With SCAN, we obtain for orthorhombic W3Al2O12 (space group Pbcn, no. 60) a volume of 15.2 Å³/atom.

With r²SCANh, we obtain for orthorhombic Ho2Ba3P4S16 (space group Pbcn, no. 60) a volume of 25.2 Å³/atom. In experiments on it, the volume is 24.58 Å³/atom (293 K, diffraction).